Calculated properties

Crystal & Symmetry & Case & Theory & Remark & Result & lab value \\
\hline
orthorhombic Mo$_3$WIr$_2$Cu$_2$ & No. 21 & - & r²SCAN+SOC & - & formation energy per atom 0.08 eV per atom & - \\
CoAsTe & Pmn21 & - & GGA-PBEsol & - & Debye temperature from elastic constants 396.0 K & - \\
trigonal Mg$_2$ZnAs$_2$ & No. 156 & - & vdW-DF-cx & - & atomic volume 20.3 Å^3/atom & - \\
tetragonal MgCuP & No. 129 & - & PET-MAD-S 1.6 (machine-learned potential) & without LO-TO splitting & ω$_{max}$(Γ) 347 1/cm & - \\
TiSi2-type RuAl$_2$ & - & +1% biaxial strain in the (100) plane, other dimensions held & r²SCAN+SOC & - & strain energy 3.839 meV/atom; average in-plane stress (σ$_{xx}$ + σ$_{yy}$)/2 (tensile > 0) 4.366 GPa & - \\
BiSbO4 & Cmc21 & - & HSE & - & calculated lowest direct bandgap 4.234 eV & - \\
LaPt4Pd & P-6m2 & - & GGA-PBEsol & - & ρ(300 K) 23.9 micro-ohm cm & - \\
tetragonal Rb$_3$AuI$_2$ & No. 139 & - & HISS+SOC & doubtful & hole conductivity effective mass (directional harmonic mean) 1.810 m0 & - \\
RuPt & R-3m & - & r²SCAN & - & DOS within ~0.2 eV of E$_F$ 0.910 states/eV per atom; mean carrier speed at the Fermi energy 5.615 10⁵ m/s & - \\
α′-Ag$_3$In & - & +3.38% shear strain between [001] and [110] & HSE & - & calculated band gap E$_g$ 0.00 eV & - \\
monoclinic ordered Mg$_{0.2}$Zn$_{0.8}$O & No. 12 & - & HSE & - & calculated band gap E$_g$ 3.20 eV & Mg0.2Zn0.8O (wurtzite, P63mc): band gap = 3.58 eV (film, 300 K, UV-Vis transmittance and reflectance) \\
orthorhombic Al$_3$InNPAs$_2$ & No. 38 & - & r²SCAN & doubtful: the cell and its end members may not have kept one structure & Al$_4$NPAs$_2$–In$_4$NPAs$_2$ mixing energy (Amm2 endmembers as reference) 64.62 meV/atom & - \\
tetragonal Na$_2$MoF$_5$ & No. 123 & - & TASK & not the ground state; doubtful & hole conductivity effective mass (directional harmonic mean) 2.512 m0 & - \\
La3TaO7 & C2221 & - & r²SCAN+rVV10 & doubtful & atomic volume 15.1 Å^3/atom & - \\
trigonal ZrPt$_3$S$_8$ & No. 164 & - & r²SCAN+D3(BJ) & - & crystallographic density D$_x$ 6.474 g cm⁻³; avg. NN distance r$_{NN}$ 2.410 Å; cell length a 7.047 Å; lattice parameter c 5.565 Å; average nearest-neighbor distance at the 6-coordinate Pt site 2.400 Å & - \\
trigonal SrPbCu$_2$O$_2$Se$_2$ & No. 156 & - & HSEsol+SOC & - & calculated band gap E$_g$ 0.00 eV & - \\